Computed values

When aragonite-type barium carbonate is calculated with HSE06@PBE, the calculated smallest valence-to-conduction band gap at the same k-point is 6.422 eV.
We ran HSE06@PBE on RbLaS2 in R-3m (+1.6% [0001] uniaxial strain, lateral dimensions fixed) and found that its calculated smallest valence-to-conduction band gap at the same k-point is 3.827 eV.
We ran DFT-PBEsol on La3AlO6 in P3m1 and found that its calculated smallest valence-to-conduction band gap at the same k-point is 2.832 eV.
We ran DFT-PBE on W3MoO12 in I4mm (-0.5% biaxial strain in the (001) plane) and found that its calculated smallest valence-to-conduction band gap at the same k-point is 0.335 eV.
We ran PW91 on a freestanding sheet of PtPdSe2S2 (uniaxial strain of +1% parallel to the shortest primitive vector) and found that its calculated smallest valence-to-conduction band gap at the same k-point is 1.365 eV.
When Ga8TeSe7 in P3m1 (under uniaxial strain of +0.5% in the [11-20] direction) is calculated with HSE06@PBE, the calculated smallest valence-to-conduction band gap at the same k-point is 1.161 eV.
When BAlNP in R3m ((0001) in-plane biaxial strain of +2%, no out-of-plane cell relaxation) is calculated with HSE06@PBE, the calculated smallest valence-to-conduction band gap at the same k-point is 2.416 eV.
When KYS2 in R-3m is calculated with PBE0, the calculated smallest valence-to-conduction band gap at the same k-point is 4.816 eV.
We ran PBE0 on InGaAs2 in P3m1 (-0.8% biaxial strain in the (0001) plane) and found that its calculated smallest valence-to-conduction band gap at the same k-point is 1.031 eV. In experiments on unstrained Ga0.5In0.5As (alloy, F-43m), the band gap is 0.81 eV.
We ran B3LYP on MgCd2ZnO4 in Cm and found that its calculated smallest valence-to-conduction band gap at the same k-point is 2.277 eV.
When SnSi5C6 in Cm (+2.4% (001) biaxial strain) is calculated with HSE06@PBE, the calculated smallest valence-to-conduction band gap at the same k-point is 2.049 eV.
We ran GW (G₀W₀@PBE) on CdZn2Te3 in P3m1 and found that its calculated smallest valence-to-conduction band gap at the same k-point is 1.666 eV.
We ran HSE06@PBE on BaSrP4O12 in P2/m (+1.5% shear strain between [100] and [010]) and found that its calculated smallest valence-to-conduction band gap at the same k-point is 7.115 eV.
We ran PBE0 on potassium tritelluride in Pnma ([010]–[001] shear strain: +1.2%) and found that its calculated smallest valence-to-conduction band gap at the same k-point is 2.275 eV.
When WMoS4 in P-6m2 is calculated with rev-vdW-DF2, the calculated smallest valence-to-conduction band gap at the same k-point is 1.513 eV. In experiments on WMoS4 (alloy, P63/mmc), the smallest direct gap is 1.85 eV (photoluminescence).
We ran GW (G₀W₀@PBE) on HfSnO4 in Cmmm and found that its calculated smallest valence-to-conduction band gap at the same k-point is 3.730 eV.
We ran B3PW91 on Zn4S3Te in Cm (external pressure of 8 GPa) and found that its calculated smallest valence-to-conduction band gap at the same k-point is 2.306 eV.
When Y3Sc4InN8 in Pmmm is calculated with DFT (LDA) (remark: doubtful: the gap is so narrow that the bands may be crossed or inverted), the calculated smallest valence-to-conduction band gap at the same k-point is 0.140 eV.
When YSc2N3 in Immm (under uniaxial strain of -0.5% in the [100] direction) is calculated with HSEsol, the calculated smallest valence-to-conduction band gap at the same k-point is 1.451 eV.
We ran mBJ on PbCdSeTe in R3m (at 2 GPa) and found that its calculated smallest valence-to-conduction band gap at the same k-point is 1.438 eV.
When Ga2AlNP2 in Imm2 is calculated with r²SCAN+rVV10, the calculated smallest valence-to-conduction band gap at the same k-point is 0.673 eV.
We ran revPBE+D3(BJ) on InGa3Se4 in P3m1 and found that its calculated smallest valence-to-conduction band gap at the same k-point is 0.660 eV.
When AgInAsCl in I212121 (+2% biaxial strain in the (001) plane, other dimensions held) is calculated with HSE06@PBE, the calculated smallest valence-to-conduction band gap at the same k-point is 1.192 eV.
When Sn6SiO8 in P63mc is calculated with r²SCAN0, the calculated smallest valence-to-conduction band gap at the same k-point is 3.610 eV.